{"formula": "SrV2P4O14", "sg": "P-1", "case": "As substituting for P (site 1 of 2), 1 in 8", "xc": "HISS", "remark": "doubtful", "calculated largest eigenvalue gap in the neighborhood of the Fermi level [eV]": 4.669}
{"formula": "BaGe7P12", "sg": "No. 148", "case": "Pb-on-Ge substitution (6-fold site), Pb doping level: 14.3%", "xc": "WC", "calculated largest eigenvalue gap in the neighborhood of the Fermi level [eV]": 0.693, "calculated HOMO-LUMO energy gap ΔEHL [eV]": 0.693, "measured": "undoped BaGe7P12 (R-3): band gap = 1.6 eV (powder, diffuse reflectance)"}
{"formula": "barium molybdate", "sg": "No. 15", "case": "Ca-on-Mo substitution, sublattice concentration 1/4", "xc": "HSE06", "remark": "doubtful", "calculated largest eigenvalue gap in the neighborhood of the Fermi level [eV]": 2.876, "measured": "undoped BaMoO4 (scheelite, I41/a): optical gap = 4.47 eV (powder, ball-milled 30 min at 850 rpm, crystallite size 27 nm, UV-Vis absorption)"}
{"formula": "FrZnAs", "sg": "No. 187", "case": "Ga-on-Zn substitution, sublattice concentration 1/12", "xc": "r2SCAN", "calculated largest eigenvalue gap in the neighborhood of the Fermi level [eV]": 0.430, "calculated HOMO-LUMO energy gap ΔEHL [eV]": 0.000}
{"formula": "NaBa4CuC2O10", "sg": "No. 121", "case": "neutral O interstitial, supercell of 36 atoms", "xc": "evGW0@r2SCAN", "calculated largest eigenvalue gap in the neighborhood of the Fermi level [eV]": 4.003, "calculated HOMO-LUMO energy gap ΔEHL [eV]": 4.003}
{"formula": "chalcopyrite magnesium silicon phosphide", "case": "Rh-on-Si substitution, sublattice concentration 1/10", "xc": "DD-RSH-CAM", "calculated largest eigenvalue gap in the neighborhood of the Fermi level [eV]": 0.577, "calculated HOMO-LUMO energy gap ΔEHL [eV]": 0.000, "total spin moment ms of the cell [μB]": 1, "largest local magnetic moment (spin contribution) [μB]": 0.447, "measured": "undoped MgSiP2 (chalcopyrite, I-42d): band gap = 2.34 eV (UV-vis-NIR transmittance)"}
{"formula": "ordered BaSe0.5Te0.5", "sg": "No. 166", "xc": "HSE06", "calculated largest eigenvalue gap in the neighborhood of the Fermi level [eV]": 2.416, "calculated HOMO-LUMO energy gap ΔEHL [eV]": 2.416}
{"formula": "ordered Ga0.75Al0.25N", "sg": "No. 160", "xc": "LDA", "calculated largest eigenvalue gap in the neighborhood of the Fermi level [eV]": 2.338, "calculated HOMO-LUMO energy gap ΔEHL [eV]": 2.338, "measured": "Ga0.75Al0.25N (alloy, P63mc): band gap = 3.95 eV (film, 106 nm, 300 K, spectroscopic ellipsometry)"}